First-principles data

orthorhombic GeF$_{2}$ (germanium(II) fluoride) in P2$_{1}$2$_{1}$2$_{1}$, no. 19, under uniaxial strain of +4.5% in the [001] direction, other dimensions fixed
functional: HSE06@PBE
calculated band gap: 5.17 eV

rhombohedral ordered VS$_{1.75}$Se$_{0.25}$ in R3m, no. 160
functional: DFT (LDA)
density of states within about 0.4 eV of the Fermi level: 0.760 states/eV per atom
spin polarisation near the Fermi level: 9.18 %
largest spin moment on one atom: 0.646 μB

tetragonal ScGe$_{2}$NbO$_{8}$ in I$\bar{4}$, no. 82, +2% [001] uniaxial strain
functional: DFT-PBE
remark: doubtful
mean electron mass: 1.77 electron masses

monoclinic TiSiO$_{4}$ (titanium orthosilicate) in P2, no. 3, +1.5% [010] uniaxial strain
functional: DFT-PBEsol
energy relative to the unstrained cell: 0.343 meV/atom
uniaxial stress, positive in tension: 0.624 GPa

cubic PdMg$_{2}$Li in Fm$\bar{3}$m, no. 225
functional: DFT-PBE
density of states within about 0.2 eV of the Fermi level: 0.405 states/eV per atom
mean Fermi velocity: 8.290 10⁵ m/s

monoclinic ordered Sn$_{0.4}$Ge$_{0.6}$Se in C2/m, no. 12, (001) in-plane biaxial strain of +2%
functional: DFT-PBEsol
lattice constant a: 13.73 Å
lattice constant b: 4.114 Å
lattice constant c: 9.727 Å
density: 5.895 g/cm³
mean distance to the nearest neighbour: 2.791 Å
shortest distance from Sn to its first shell of neighbours: 2.859 Å

orthorhombic CdAg$_{5}$Ge$_{2}$ in Pmm2, no. 25
functional: PET-OMAD-S (machine-learned potential)
bulk modulus: 96 GPa

orthorhombic CoCrTa in Amm2, no. 38
functional: DFT-PBE
net moment: 0.00 μB per atom

AlSb in F-43m, +3% biaxial strain in the (001) plane
functional: PBE+D3
calculated band gap: 0.83 eV
lab value: unstrained AlSb (F-43m): band gap = 1.6 eV

hexagonal BP (boron monophosphide) in P$\bar{6}$m2, no. 187
functional: DFT-r2SCAN
calculated smallest direct gap: 0.981 eV
lab value: BP (F-43m): smallest direct gap = 4.25 eV (film, photo- and electroreflectance)

rhombohedral TiW$_{3}$ in R$\bar{3}$m, no. 166, lattice parameters set to W$_{3}$Mo values
functional: DFT-PBEsol
remark: doubtful
Drude plasma energy (mean over directions): 6.624 eV
Drude plasma energy (along c): 6.968 eV

tetragonal Al$_{2}$AgNiRu in I4mm, no. 107
functional: MACE-MPA-0 (machine-learned potential)
bulk modulus: 104 GPa